{"formula": "ZrTiO2", "sg": "P-6", "xc": "PBE", "cell volume per atom [Å3/atom]": 11.8}
{"formula": "Li2TiWF12", "sg": "R-3m", "case": "-1.5% biaxial strain in the (0001) plane", "xc": "PBE+D3(BJ)", "cell volume per atom [Å3/atom]": 15.6}
{"formula": "WC-type niobium nitride", "sg": "P-6m2", "case": "-1.5% (0001) biaxial strain", "xc": "PBE", "cell volume per atom [Å3/atom]": 10.7, "experiment": "unstrained NbN (P-6m2): volume 10.44 Å³/atom (diffraction)"}
{"formula": "CdSnSTe", "sg": "P4/mmm", "case": "4 GPa", "xc": "PBE", "cell volume per atom [Å3/atom]": 25.1}